CoPt3Pd4 (space group C2/m, No. 12), lattice parameters set to CoPt3Ni4 values; DFT-HSE06; electronic DOS in a window of about ±0.2 eV centered on the Fermi energy 0.498 states/eV per atom; near-EF spin polarization -26.51 %; maximum spin magnetic moment on a single atom 2.377 μ_B
TiCuNiGa (space group F-43m, No. 216); AM05; heat of formation -0.4 eV atom⁻¹
Ga2Al5Sb7 (space group R3m); optB88-vdW; reciprocal of the direction-averaged inverse hole effective mass 0.123 mₑ
Ta2PtSi2 (space group Immm, No. 71); DFT-PBEsol; bulk modulus K 236 GPa
LaZn2SbAs (space group P4/nmm); PET-OMat-S (machine-learned potential) (remark: without LO-TO splitting); top zone-centre optical mode 188 1/cm
In3AlAs2Sb2 (space group Pmm2); N12; heat of formation -0.1 eV atom⁻¹
BaHSeBr (space group P63mc, No. 186); DFT-HSE06; lowest zone-center optical phonon frequency (negative if imaginary) 33.31 1/cm
NiAg (space group Pmma, No. 51), ferromagnetic; optB88-vdW; net magnetic moment μ 0.1 μ_B/atom
ordered In0.6Al0.4P (space group R-3m, No. 166); DFT-r2SCAN; average volume per atom 19 Å3/atom
In2CuO4 (space group I4/mmm, No. 139); PBEsol+DMFT; maximum long-time d-shell magnetic moment in the paramagnetic phase 0.487 μ_B; largest instantaneous d-electron local moment 0.864 μ_B; effective mass enhancement 4.652
ZnS (space group P3m1, No. 156), at 4 GPa; DFT-PBEsol; average volume per atom 18 Å3/atom; vs experiment: ZnS (8-layer polytype, P63mc) at ambient pressure: volume 19.71 Å³/atom (diffraction)
InBP2 (space group P-4m2, No. 115); MACE-MPA-0 (machine-learned potential); second-order elastic constant C44 20.18 GPa; VRH Poisson's ratio 0.370; HV (empirical estimate) 3.454 GPa; longitudinal wave velocity of the polycrystalline aggregate 5.066 km s⁻¹; polycrystalline shear wave velocity 2.299 km s⁻¹; Debye characteristic temperature from elastic data 294.5 K
Au2ClF3 (space group C2, No. 5), +5.4% [001]/[010] shear strain; HSE06+D3(BJ); calculated Eg^dir 0.793 eV
SO2Cl2 (space group Fdd2, No. 43); HSE06+D3; calculated Eg^dir 5.941 eV
InSb (space group P42/mnm, No. 136); MACE-MPA-0 (machine-learned potential); average volume per atom 38 Å3/atom; vs experiment: InSb (F-43m): volume 34.12 Å³/atom (diffraction)
CoPd4Ni2Au (space group P4mm, No. 99); EAM (force field); second-order elastic constant C44 74.45 GPa; VRH Poisson's ratio 0.371; longitudinal wave velocity of the polycrystalline aggregate 4.428 km s⁻¹; polycrystalline shear wave velocity 2.007 km s⁻¹; Debye characteristic temperature from elastic data 280.5 K